Computed values

CdZn3O4 (Pm) | HSE12s | theoretical max. energy gap near EF 2.278 eV | theoretical E_LUMO − E_HOMO 2.278 eV; vs measured: CdZn3O4 (alloy, P63mc): band gap 2.46 eV (film, near-band-edge luminescence)
CoAuS2 (No. 194), (11-20) facet, 8.3 Å thick film | HSE06 | EA 5.06 eV